formula	symmetry	theory	result	experimental value
Co<sub>2</sub>Ni<sub>7</sub>H	P-31m, no. 162	r2SCAN	magnetic moment 0.84 μB/atom	-
half-Heusler LaPtBi	F-43m	r2SCAN	volume 27.9 Å³/atom	-
NbSe2Cl2	P-1	r2SCAN+rVV10	volume 23.8 Å³/atom	volume = 23.68 Å³/atom (diffraction)
ordered Bi<sub>2</sub>Se<sub>1.5</sub>S<sub>1.5</sub>	Pmn2<sub>1</sub>, no. 31	r2SCAN+rVV10	density 7.31 g/cm³; energy above competing phases 10 meV/atom; cohesive energy 3.19 eV/atom	-
PdPb<sub>7</sub>Bi<sub>2</sub>	I-4, no. 82	r2SCAN	formation energy -0.05 eV/atom	-
VTcF<sub>6</sub>	C2/m, no. 12	r2SCAN+U	largest atomic moment 2.08 μB; magnetisation 0.00 T; lead of parallel spins over the best other order -167 meV per magnetic atom	-
CaZn	Pm-3m, no. 221	r2SCAN+rVV10	density 3.65 g/cm³; cohesive energy 2.17 eV/atom; states at Fermi level 0.595 per eV per atom	CaZn (CrB type, Cmcm): density = 3.23 g/cm³ (X-ray density, X-ray diffraction)
YNiO<sub>3</sub>	R-3, no. 148	r2SCAN+U	density 6.18 g/cm³	-